{"formula": "TlTaS3", "sg": "Pnma, #62", "case": "r2SCAN-optimized structure", "xc": "PBE0", "calculated band gap [eV]": 1.76, "experiment": "optical gap 0.78 eV (at an unstated temperature)"}
{"formula": "BaSO4", "sg": "Pnma, #62", "xc": "r2SCAN0", "calculated band gap [eV]": 9.44}
{"formula": "alpha-V2O5", "sg": "Pmmn, #59", "case": "cell and ions relaxed in r2SCAN+rVV10", "xc": "HSE06", "calculated band gap [eV]": 3.25, "experiment": "band gap 2.23 eV"}
{"formula": "marcasite FeTe2", "xc": "RPBE", "calculated band gap [eV]": 0.10, "experiment": "band gap 0.35 eV (electrical transport)"}
{"formula": "fluorite-type SrCl2", "sg": "Fm-3m", "xc": "B3LYP", "calculated band gap [eV]": 6.74, "experiment": "band gap 7.5 eV"}
{"formula": "RbPb2Br5", "sg": "I4/mcm, #140", "case": "cell and ions relaxed in r2SCAN+rVV10", "xc": "B3LYP", "calculated band gap [eV]": 4.20, "experiment": "optical gap 3.42 eV (polarized optical absorption edge)"}
{"formula": "spinel ZnFe2O4", "sg": "Fd-3m", "case": "on the r2SCAN+U structure", "xc": "CAM-B3LYP", "calculated band gap [eV]": 5.93, "experiment": "band gap 1.88 eV"}
{"formula": "NaCl-type KI", "case": "cell and ions relaxed in r2SCAN+rVV10", "xc": "HSE06", "calculated band gap [eV]": 5.01, "experiment": "band gap 6.2 eV (B1 (NaCl-type))"}
{"formula": "orthorhombic BaI2", "xc": "HSE06", "calculated band gap [eV]": 4.43}
{"formula": "BiTeI", "sg": "P3m1, #156", "xc": "r2SCAN0", "calculated band gap [eV]": 2.53, "experiment": "band gap 0.36 eV (trigonal polar layered, optical spectroscopy)"}
{"formula": "CoGa2O4", "sg": "Imma", "case": "on the r2SCAN+U structure", "xc": "r2SCANh", "calculated band gap [eV]": 2.06, "experiment": "CoGa2O4 (Fd-3m): optical gap 3.55 eV (single crystal, melt-grown bulk, ellipsometry)"}
{"formula": "SrCu2O2", "sg": "I4_1/amd, #141", "case": "r2SCAN-optimized structure", "xc": "PBE0", "calculated band gap [eV]": 3.88, "experiment": "band gap 3.2 eV (p-type)"}
{"formula": "pyrochlore Sn2Ta2O7", "case": "r2SCAN-optimized structure", "xc": "QSGW", "calculated band gap [eV]": 3.19}
{"formula": "Cs3Nb2AsSe11", "sg": "Cc, #9", "xc": "AM05", "calculated band gap [eV]": 1.15}
{"formula": "rock salt EuO", "xc": "LDA", "calculated band gap [eV]": 0.00, "experiment": "band gap 1.12 eV (between 4f and 5d states)"}
{"formula": "B1 KCl", "xc": "r2SCAN0", "calculated band gap [eV]": 7.57, "experiment": "band gap 8.5 eV"}
{"formula": "sulvanite Cu3VS4", "sg": "P-43m, #215", "case": "r2SCAN-optimized structure", "xc": "LAK", "calculated band gap [eV]": 1.29, "experiment": "band gap 1.3 eV (infrared absorption edge)"}
{"formula": "NiTa2O6", "sg": "P4_2/mnm, #136", "xc": "vdW-DF3-opt2", "calculated band gap [eV]": 1.33}
{"formula": "SnF4", "sg": "I4/mmm, #139", "xc": "HSE06+D3", "calculated band gap [eV]": 5.76}
{"formula": "InNbO4", "sg": "P2/c, #13", "xc": "AM05", "calculated band gap [eV]": 3.23}
{"formula": "scheelite SrWO4", "sg": "I4_1/a, #88", "xc": "vdW-DF3-opt2", "calculated band gap [eV]": 4.38}
{"formula": "rutile SnO2", "case": "r2SCAN-optimized structure", "xc": "r2SCAN0", "calculated band gap [eV]": 4.03, "experiment": "band gap 3.5 eV (n-type electrode)"}
{"formula": "Ba2GdNbO6", "sg": "I4/m, #87", "xc": "r²SCAN", "calculated band gap [eV]": 3.41}
{"formula": "ZnCr2O4", "sg": "Fd-3m, #227", "case": "using the r2SCAN+U-optimized structure", "xc": "CAM-B3LYP", "calculated band gap [eV]": 8.05}
{"formula": "CsVO3", "sg": "Pbcm, #57", "xc": "r2SCAN0", "calculated band gap [eV]": 5.93, "experiment": "optical gap 3.37 eV (powder, indirect transition, Tauc plot)"}
{"formula": "Cu2ZnSiS4", "sg": "Pmn21", "case": "on the r2SCAN structure", "xc": "HSE06 with spin-orbit coupling", "calculated band gap [eV]": 2.67, "experiment": "band gap 2.97 eV (wurtz-stannite, 300 K, indirect)"}
{"formula": "NaCl-type YbAs", "xc": "BLYP", "calculated band gap [eV]": 0.00, "experiment": "band gap 0 eV (a metal, no gap)"}
{"formula": "NaLuS2", "sg": "R-3m, #166", "xc": "AM05", "calculated band gap [eV]": 2.17}
{"formula": "Cs2HfF6", "sg": "P-3m1, #164", "xc": "PBE0", "calculated band gap [eV]": 10.15}
{"formula": "CoTiO3", "sg": "R-3", "case": "on the r2SCAN+U structure", "xc": "G₀W₀@HSE06", "calculated band gap [eV]": 3.96, "experiment": "band gap 2.28 eV"}
{"formula": "CaZnOS", "sg": "P6_3mc, #186", "xc": "vdW-DF2", "calculated band gap [eV]": 2.41, "experiment": "band gap 3.7 eV (hexagonal)"}
{"formula": "KEuGeS4", "sg": "P2_1, #4", "xc": "r2SCANh", "calculated band gap [eV]": 0.56, "experiment": "band gap 1.71 eV (monoclinic)"}